Cl2 Li5 N1(11-20) (No. 166), 9.0 Å thin film by r2SCAN → theoretical E<sub>g</sub> 2.05 eV
Au1 H4 Li3 O4 (No. 8), two-dimensional crystal, thickness of 2 layers by rSCAN → theoretical E<sub>g</sub> 0.54 eV
Si2 Ta1 Ti1 (No. 65) by PBE → theoretical E<sub>g</sub> 0.00 eV
ordered Al<sub>0.5</sub>In<sub>0.5</sub>N (No. 123) by PBEsol → theoretical E<sub>g</sub> 1.25 eV; vs lab value: Al0.5In0.5N (alloy, wurtzite, P63mc): optical gap 2.56 eV (film, sputtered on sapphire, degenerate n-type 10^20-10^21 cm-3, Burstein-Moss shifted)
monoclinic HfO2 (P21/c), (001) surface, 10.5 Å film by HSE06@PBE → theoretical E<sub>g</sub> 6.05 eV; vs lab value: bulk HfO2 (monoclinic, P21/c): band gap 5.54 eV (single crystal, optical measurement quoted from earlier work)
tetradymite-type Bi<sub>2</sub>Se<sub>2</sub>Te, two-dimensional crystal, thickness of 2 layers by HSE06@PBE → theoretical E<sub>g</sub> 1.30 eV; vs lab value: bulk Bi2Se2Te (alloy, R-3m): band gap 0.25 eV (ARPES at 10-80 K)
4H-silicon carbide(10-10) (No. 186), 8.0 Å thick hydrogen-passivated film by HSE06@PBE → theoretical E<sub>g</sub> 3.78 eV; vs lab value: bulk SiC (4H, P63mc): band gap 3.3 eV
ordered Cd<sub>0.8</sub>Zn<sub>0.2</sub>S<sub>0.6</sub>Se<sub>0.4</sub>(100) (No. 44), 4.1 Å thin film by PBEsol → theoretical E<sub>g</sub> 2.12 eV
Bi2 Sb4 Te9 (No. 12), two-dimensional crystal, layer count 1 by PBE+D3(BJ) → theoretical E<sub>g</sub> 0.80 eV
ordered Hg<sub>0.6</sub>Zn<sub>0.4</sub>Se<sub>0.2</sub>Te<sub>0.8</sub>(11-20) (No. 160), 8.8 Å thin film by LDA → theoretical E<sub>g</sub> 1.09 eV
Cr2 N5 Ti3(100) (No. 12), 4.2 Å thin film by PBEsol → theoretical E<sub>g</sub> 0.00 eV
4H-tin diselenide (No. 186) by HSE06 → theoretical E<sub>g</sub> 0.78 eV; vs lab value: SnSe2 (P-3m1): band gap 1.0 eV (n-type)
ordered GaS<sub>0.5</sub>Se<sub>0.5</sub>, two-dimensional crystal by HSE06 → theoretical E<sub>g</sub> 3.12 eV
ordered InP<sub>0.8</sub>As<sub>0.2</sub>(11-20) (No. 160), 8.5 Å thin film by PBE → theoretical E<sub>g</sub> 1.12 eV
L11 PtPd(11-20), 6.9 Å thin film by revPBE → theoretical E<sub>g</sub> 0.00 eV
Sn5SeTe4 (R-3m), (11-20) surface, 8.8 Å film by r2SCAN → theoretical E<sub>g</sub> 0.60 eV